Simulation summary

Task: estimate the SCAN result for ZrGeO4 (zirconium germanate) in Cmmm.
Answer: cell volume per atom 11 A^3/atom
When ZrGeO4 (I41/a) is measured, the volume is 10.41 Å³/atom (diffraction).

Task: estimate the LDA result for CuO2 (copper peroxide) in Cmcm.
Answer: cell volume per atom 9 A^3/atom
Experiment gives CuO2 (Fmmm) a volume of 18.93 Å³/atom (diffraction).